{"compound": "SnZrCl6", "space_group": "#148", "method": "DFT (PBEsol)", "unit-cell parameter a [Å]": 6.498, "length of lattice vector c [Å]": 17.92}
{"compound": "VNi", "space_group": "#129", "method": "r2SCAN meta-GGA", "unit-cell parameter a [Å]": 2.946, "length of lattice vector c [Å]": 5.437}
{"compound": "calcium zirconium oxide", "system": "(010) film, ~10 Å thick, indexed on the ordered crystal's axes", "method": "DFT (PBEsol)", "unit-cell parameter a [Å]": 3.159, "b lattice parameter [Å]": 7.622, "mean nearest-neighbour (NN) spacing [Å]": 2.102, "vertical height h between the lowest and highest atoms [Å]": 9.257}
{"compound": "NaCuZr2F11", "space_group": "#2", "method": "r2SCAN meta-GGA", "unit-cell parameter a [Å]": 5.432, "b lattice parameter [Å]": 5.780, "length of lattice vector c [Å]": 7.650}
{"compound": "ζ′-Au5Sn", "method": "r2SCAN meta-GGA", "unit-cell parameter a [Å]": 5.146, "length of lattice vector c [Å]": 14.43, "lab value": "a = 5.092, c = 14.333 Å (diffraction)"}
{"compound": "MgCd5S2Te4", "space_group": "#156", "system": "Sb_Te defect (site 3 of 4), sublattice concentration 1/12", "method": "r2SCAN meta-GGA", "unit-cell parameter a [Å]": 4.449, "length of lattice vector c [Å]": 21.99, "average distance from the impurity site to the 4 nearest atoms [Å]": 2.761, "ΔV_atom/V_atom [%]": -0.178}
{"compound": "Cd4Hg2S5Se", "space_group": "#156", "method": "r2SCAN meta-GGA", "unit-cell parameter a [Å]": 4.207, "length of lattice vector c [Å]": 20.56}
{"compound": "Ga7BAs4Sb4", "space_group": "#1", "method": "r2SCAN meta-GGA", "unit-cell parameter a [Å]": 4.105, "b lattice parameter [Å]": 7.063, "length of lattice vector c [Å]": 14.23}